Computed values

Co, (0001) slab, around 8 angstroms thick, outermost cobalt swapped out for palladium
functional: RPBE
calculated band-gap energy: 0.0 eV

α-SnS in Pnma
functional: optB88-vdW
calculated band-gap energy: 1.0 eV
experimental value: band gap = 1.01 eV (powder, diffuse reflectance spectroscopy)